Computed values

## Ga3Se2S [P3m1], +1.5% biaxial strain in the (0001) plane
PET-OMAD-S+D3(BJ) (machine-learned potential) results
E_strain: 3.712 meV atom⁻¹
mean in-plane stress σ∥ (positive = tensile): 1.764 GPa

## Cd2HgC3N6 [C2/m]
DFT-r2SCAN results
lattice constant a: 6.223 angstrom
lattice parameter b: 10.78 angstrom
c lattice constant: 5.292 angstrom
crystallographic density Dx: 5.548 g/cm³
mean NN distance: 1.522 angstrom
conventional unit cell angle β: 113.0 deg

## Ruddlesden–Popper K2SrTa2O7
DFT-PBEsol results
lattice constant a: 3.976 angstrom
c lattice constant: 21.72 angstrom
crystallographic density Dx: 6.188 g/cm³
mean NN distance: 2.142 angstrom
experimental value: a = 3.986, c = 21.785 Å (powder X-ray diffraction)

## indium nitride (InN) [P42/mnm], -1.5% biaxial strain in the (001) plane
TM results
mean atomic volume: 16.1 Å^3/atom
experimental value: unstrained InN (P63mc): volume 15.39 Å³/atom (diffraction)

## intermetallic Ni2Pd2Sn3 [Amm2]
PET-OMat-S (machine-learned potential) results
lowest optical-branch frequency at the BZ center (negative for an imaginary mode): 19.03 cm⁻¹

## B2 ScAs
DFT-HSE06 results
density of electronic states g(E) within roughly 0.2 eV on either side of the Fermi level: 0.329 states/eV per atom

## magnesium zirconium telluride (MgZrTe2) [P63/mmc]
r2SCANh results
computed Eg: 0.70 eV

## intermetallic Mo4CrMn3 [P4/mmm]
PET-OMat-S (machine-learned potential) results
mean atomic volume: 13.4 Å^3/atom